First-principles data

A silicon dopant on an arsenic site (Si(As)) in CuAu-ordered Ga0.5Al0.5As (1 in 16) was studied in r2SCAN meta-GGA, where its calculated widest gap near the Fermi level equals 1.418 eV and its calculated gap between filled and empty levels equals 0.000 eV.

Within PBEsol0, N substituting for O (site 3 of 4) in ScInSi2O7 in C2 (1 in 21) (remark: doubtful) is found to have a calculated widest gap near the Fermi level of 3.421 eV.

Within SCAN, an oxygen dopant on a fluorine site (O(F)) (site 1 of 3) in Na3Ag2F5 in Immm, no. 71 (20% O) (remark: doubtful) is found to have a calculated widest gap near the Fermi level of 0.899 eV.

Within r2SCAN meta-GGA, InGaAlP3 in Imm2, no. 44 is found to have a calculated widest gap near the Fermi level of 1.826 eV and a calculated gap between filled and empty levels of 1.826 eV.

Within HSEsol, a neutral oxygen monovacancy (V(O)) (next to 4 Ge) in ordered Sn0.5Ge0.5O in P4/nmm, no. 129 (32-atom cell) is found to have a calculated widest gap near the Fermi level of 0.324 eV and a calculated gap between filled and empty levels of 0.324 eV.

germanium phosphide in C2/m, no. 12 was studied in r2SCAN+rVV10 (remark: doubtful: it relaxed to a cell whose proportions differ from the given one's by over 8%), where its calculated widest gap near the Fermi level equals 0.779 eV and its calculated gap between filled and empty levels equals 0.779 eV. Measurements on it find a band gap of 0.9 eV.

Within DFT (PBE), a cerium dopant on a lutetium site (Ce(Lu)) in Cs2LiLuCl6 in Fm-3m, no. 225 (1 in 4) (remark: doubtful) is found to have a calculated widest gap near the Fermi level of 2.950 eV and a calculated gap between filled and empty levels of 0.509 eV.

A mercury dopant on a cadmium site (Hg(Cd)) (site 1 of 2) in Cd2ZnTe3 in P3m1, no. 156 (1 in 8) was studied in HSE06 hybrid DFT, where its calculated widest gap near the Fermi level equals 1.476 eV and its calculated gap between filled and empty levels equals 1.476 eV.

Within GFN1-xTB (tight binding), a chlorine dopant on a selenium site (Cl(Se)) in a sheet of platinum diselenide (1 in 24) is found to have a calculated widest gap near the Fermi level of 0.722 eV and a calculated gap between filled and empty levels of 0.000 eV.

zinc metasilicate in C2/m, no. 12 was studied in HSE03, where its calculated widest gap near the Fermi level equals 4.283 eV and its calculated gap between filled and empty levels equals 4.283 eV.

Within WC, gallium(III) arsenide in P3m1, no. 156 is found to have a calculated widest gap near the Fermi level of 0.463 eV and a calculated gap between filled and empty levels of 0.463 eV. Experiment gives GaAs (zincblende, F-43m) a band gap of 1.42 eV (300 K, spectroscopic ellipsometry).

Within optB88-vdW, a magnesium dopant on an aluminum site (Mg(Al)) (site 1 of 2) in Ga2AlAs3 in P1, no. 1 (1 in 4) is found to have a calculated widest gap near the Fermi level of 0.623 eV and a calculated gap between filled and empty levels of 0.000 eV.

Within HSE06 hybrid DFT, C substituting for N (next to 3 Si) in Ge3Si3N8 in R3 (1 in 16) (remark: doubtful) is found to have a calculated widest gap near the Fermi level of 2.392 eV.

Hf2N2S in P-3m1, no. 164 was studied in HSE06 hybrid DFT, where its calculated widest gap near the Fermi level equals 1.732 eV and its calculated gap between filled and empty levels equals 1.732 eV.

A neutral B vacancy (site 3 of 5) in GaB5As6 in Cm (36-atom cell) was studied in r2SCAN meta-GGA, where its calculated widest gap near the Fermi level equals 0.503 eV and its calculated gap between filled and empty levels equals 0.000 eV.

Within WC, high-temperature tetragonal niobium oxide phosphate is found to have a calculated widest gap near the Fermi level of 3.200 eV and a calculated gap between filled and empty levels of 3.200 eV.

Within HSE06 hybrid DFT, neutral interstitial niobium (Nb(i)) in YScNb2O8 in P2, no. 3 (24-atom cell) is found to have a calculated widest gap near the Fermi level of 2.482 eV, a calculated gap between filled and empty levels of 1.132 eV, a net spin moment of the cell of 1 μB and a largest spin moment on one atom of 0.304 μB.

Within revPBE, ordered Sn0.2Si0.8C in P3m1, no. 156 is found to have a calculated widest gap near the Fermi level of 0.610 eV and a calculated gap between filled and empty levels of 0.610 eV.

Within vdW-DF-cx, neutral lithium at an interstitial site (Li(i)) in double perovskite strontium aluminum tantalate (40-atom cell) is found to have a calculated widest gap near the Fermi level of 3.563 eV and a calculated gap between filled and empty levels of 0.000 eV.

A neutral sulfur monovacancy (V(S)) in ZrSSe in Imma, no. 74 (24-atom cell) was studied in DFT (PBE), where its calculated widest gap near the Fermi level equals 0.418 eV and its calculated gap between filled and empty levels equals 0.000 eV. When ZrSSe (P-3m1) is measured, the band gap is 1.46 eV (single crystal, n-type, approximate).

A chlorine dopant on a sulfur site (Cl(S)) in platinum monosulfide in P4_2/mmc, no. 131 (1 in 16) was studied in DFT (PBEsol), where its calculated widest gap near the Fermi level equals 0.300 eV and its calculated gap between filled and empty levels equals 0.000 eV. When undoped PtS (P42/mmc) is measured, the optical gap is 1.4 eV (at an unstated temperature, by diffuse reflectance).

Within DFT (PBEsol), a neutral Mg vacancy (site 1 of 2) in Mg2Pb3SnS6 in P3m1 (36-atom cell) is found to have a calculated widest gap near the Fermi level of 0.216 eV and a calculated gap between filled and empty levels of 0.216 eV.

Within DFT (PBEsol), a cadmium dopant on an aluminum site (Cd(Al)) (site 1 of 2) in ordered AlTa0.5Nb0.5O4 in Cm, no. 8 (1 in 6) is found to have a calculated widest gap near the Fermi level of 3.127 eV and a calculated gap between filled and empty levels of 0.247 eV.

Within HSE06@PBE, neutral oxygen at an interstitial site (O(i)) in ordered Hf0.5Zr0.5S1.5Se0.5 in P3m1, no. 156 (24-atom cell) is found to have a calculated widest gap near the Fermi level of 1.403 eV and a calculated gap between filled and empty levels of 1.403 eV.